DFT results

Q: What does rev-vdW-DF2 give for CoAlCl6 [C2/m]?
A: The atomic volume is 21 Å³ per atom.

Task: estimate the PBEsol+D3(BJ) result for K3SeF [Pm-3m].
Answer: atomic volume 24 Å³ per atom

Task: estimate the HSE06+D3 result for Sc2Te2ClBr [Cm].
Answer: atomic volume 35 Å³ per atom

Q: What does PET-OMat-S (machine-learned potential) give for Mg2NiPdO6 [R3]?
A: The atomic volume is 10 Å³ per atom.

Q: What does DFT (PBEsol) give for RuPt2Ni2Ga5 [P4mm] (under an applied pressure of 4 GPa)?
A: The atomic volume is 13 Å³ per atom.

Task: estimate the DFT (r2SCAN) result for Rb2ZnGeSe4 [I-42m].
Answer: atomic volume 28 Å³ per atom

Task: estimate the DFT (PBEsol) result for Fe3Co3Ni [Fmm2].
Answer: atomic volume 11 Å³ per atom

Task: estimate the DFT (PBEsol) result for W4IrPt3 [Fmm2].
Answer: atomic volume 15 Å³ per atom

Task: estimate the DFT (PBEsol) result for Y2WMoGe2C [Cm] (uniaxially strained by +3% along [001]).
Answer: atomic volume 18 Å³ per atom

Task: estimate the DFT (PBEsol) result for perovskite Ti3AlN (uniaxially strained by +3.6% along [001]).
Answer: atomic volume 14 Å³ per atom

Q: What does DFT (PBEsol) give for Mg5Ag6In [Immm]?
A: The atomic volume is 18 Å³ per atom.

Task: estimate the DFT-LDA result for L10 CoPt [P4/mmm].
Answer: atomic volume 13 Å³ per atom
Experimentally, it has a volume of 13.34 Å³/atom (diffraction).

Task: estimate the MACE-MPA-0 (machine-learned potential) result for YRu4Si6 [I-42m] (uniaxially strained by -4.5% along [110]).
Answer: atomic volume 16 Å³ per atom

Task: estimate the DFT (PBEsol) result for Pb6CdS7 [I4/mmm] (-0.5% (001) biaxial strain).
Answer: atomic volume 25 Å³ per atom

Task: estimate the rSCAN result for WN [Pnma].
Answer: atomic volume 10 Å³ per atom
Measurements on WN (P-6m2) find a volume of 10.23 Å³/atom (diffraction).

Q: What does OFR2 give for GeTiO3 [P4mm] (under an applied pressure of 12 GPa)?
A: The atomic volume is 11 Å³ per atom.